We ran MACE-MPA-0 (machine-learned potential) on Sc2AsTe (space group P63/mmc) and found that its mean atomic volume is 22.9 Å^3/atom.

When Ti3NbCoAl5 (space group P4mm) is calculated with PET-OMat-S (machine-learned potential), the mean atomic volume is 15.5 Å^3/atom.

We ran DFT-PBEsol on geikielite (MgTiO3) (uniaxial strain ε = -4.5% along [0001]) and found that its mean atomic volume is 9.9 Å^3/atom. When unstrained MgTiO3 (R-3) is measured, the volume is 10.26 Å³/atom (diffraction).

When In7Te10 (space group R32) is calculated with MACE-MPA-0 (machine-learned potential), the mean atomic volume is 39.5 Å^3/atom. Experimentally, In7Te10 (R32) has a volume of 35.52 Å³/atom (diffraction).

We ran DFT-r2SCAN on ZnAl2B6 (space group P6/mmm) and found that its mean atomic volume is 8.6 Å^3/atom.

When Rb2AuCuSe2 (space group C2/m) is calculated with SG4, the mean atomic volume is 34.1 Å^3/atom.

When As10Te3 (space group R-3m) is calculated with rev-vdW-DF2, the mean atomic volume is 24.0 Å^3/atom.

When K2Ca2SbBi (space group P4mm) is calculated with BLYP, the mean atomic volume is 42.1 Å^3/atom.